PBE predicts that Co<sub>3</sub>O<sub>2</sub>F<sub>4</sub> (space group Pmn2<sub>1</sub>) (remark: not the ground state) has an atomic volume of 11 Å³ per atom.
HSE06@PBE gives a nanosheet of HfZrN<sub>2</sub>I<sub>2</sub> (remark: doubtful) an EA of 3.6 eV.
PBE gives a sheet of CaH4ZnO4 (+0.5% biaxial strain in its plane) an ionization potential of 4.4 eV.
PBE gives Mn2AlB2 MAB phase (space group Cmmm) a lattice constant a of 2.893 Å, a b-axis lattice constant of 11.07 Å, a unit-cell parameter c of 2.830 Å, a theoretical density of 5.807 g/cm^3, an average nearest-neighbour interatomic distance of 2.007 Å and a min. Al–1NN distance of 2.281 Å. Experiment gives it a = 2.918, b = 11.038, c = 2.893 Å (orthorhombic Fe2AlB2-type MAB phase, single crystal, on the paper's own axes).
PBE gives HoTiFe8Co3 (space group Imm2) a lattice constant a of 4.702 Å, a b-axis lattice constant of 8.407 Å and a unit-cell parameter c of 8.417 Å.
PET-MAD-S 1.6 (machine-learned potential) predicts that SnGeSi<sub>6</sub> (space group Cm) (+1.6% biaxial strain in the (010) plane) has an elastic strain energy of 5.515 meV per atom and an avg. in-plane stress (+ = tension) of 2.500 GPa.
LDA predicts that MoS2 (space group P-3m1) (on the lattice of MoSe2) has a calculated E<sub>gap</sub> of 0.0 eV.
PBE gives In<sub>2</sub>GaAl<sub>3</sub>N<sub>6</sub> (space group Cm) a formation enthalpy of -0.7 eV/atom.
LDA predicts that AuGa<sub>3</sub> (space group Fm-3m) (remark: doubtful: it includes the strain energy of another functional's geometry) has an energy difference ΔE with respect to the Amm2 phase of 36.91 meV per atom.
PBEsol predicts that ScInAlN<sub>3</sub> (space group P3m1) (P3m1 order with 17% unlike pairs) has an atomic volume of 11 Å³ per atom.
PBE predicts that KAuS<sub>5</sub> (space group Ibam) (remark: doubtful: the differences between the cells may be largely numerical noise or rounding) has a reciprocal of the direction-averaged inverse hole effective mass of 1.779 m_e.
r2SCAN predicts that a nanosheet of Mo<sub>3</sub>SSe<sub>5</sub> (remark: doubtful) has an EA of 4.0 eV.
PBEsol gives MnCoSb6 (space group C2/m) a net magnetization of 0.2 μB/atom.
r2SCAN gives WP (space group P63mc) a formation enthalpy of 0.2 eV/atom.
MACE-MPA-0 (machine-learned potential) gives corundum-type Cr<sub>2</sub>O<sub>3</sub> (+2% biaxial strain in the (10-10) plane) an elastic strain energy of 8.115 meV per atom and an avg. in-plane stress (+ = tension) of 6.206 GPa.
PBEsol predicts that InGaPSb (space group R3m) (+0.75% biaxial strain in the (0001) plane) has a lattice constant a of 4.271 Å, a unit-cell parameter c of 20.66 Å, a theoretical density of 5.149 g/cm^3, an average nearest-neighbour interatomic distance of 2.483 Å, a min. Ga–1NN distance of 2.356 Å and a largest Ga–ligand distance in the first coordination shell of 2.629 Å.